2H-Te$_2$W ((0001) biaxial strain, ε = -0.75%) was studied in rev-vdW-DF2, where its hole mass (harmonic mean over directions) equals 0.485 m_e, its energy relative to the unstrained cell equals 1.498 meV/atom and its mean in-plane stress, positive in tension equals -1.208 GPa. cubic O$_3$SrTi was studied in PBE, where its density equals 4.972 g/cm³, its mean distance to the nearest neighbour equals 2.135 Å, its lattice constant a equals 3.942 Å and its mean distance from the Ti site to its 6 nearest neighbours equals 1.971 Å. Measurements on it find a density of 5.1 g/cm³ (synthetic, specific gravity) and a = 3.905 Å (cubic perovskite, single crystal, XRD).